Simulation summary

Formula	Symmetry	Method	Remark	Formation energy from the elements [eV/atom]	lab value
Mg2Cd2Se3Te	No. 25	PBE+D3(BJ)	doubtful: it includes the strain energy of another functional's geometry	-0.8	-
Y2Se2HI	No. 25	MACE-MPA-0+D3(BJ) (machine-learned potential)	-	-1.6	-
TaSiC2	No. 156	PET-OMat-S (machine-learned potential)	-	0.4	-
SrTiO3	No. 99	MACE-MPA-0 (machine-learned potential)	-	-3.3	SrTiO3 (Pm-3m): formation enthalpy -3.463 eV/atom (298 K, Kubaschewski's thermochemical tables)
Mo4S3Se2Te3	No. 156	DFT (PBEsol)	doubtful: it includes the strain energy of another functional's geometry	-0.6	-
Na2NiO2	No. 71	vdW-DF-cx	-	-1.3	-
LaYFe2O6	No. 123	r2SCAN+rVV10	doubtful: it includes the strain energy of another functional's geometry	-2.6	-
Ge2ScInS5	No. 156	r2SCAN+rVV10	-	-0.9	-
Ca4Te3Se	No. 221	DFT (PBE)	-	-1.8	-
LaYSb2	No. 123	DFT (r2SCAN)	doubtful	-1.4	-
Na2La2Sn3O10	No. 139	DFT (PBEsol)	-	-2.2	-
HfGe5N8	R-3m	PET-OMat-S+D3(BJ) (machine-learned potential)	-	-0.3	-
MoNbCN	No. 160	DFT (PBEsol)	-	-0.6	-
HoCrP2	No. 129	DFT (PBE)	-	-0.9	-
Hf4TiN5	No. 139	DFT (PBE)	-	-1.8	-
V3Ni	Pm-3n	DFT (PBEsol)	-	-0.2	-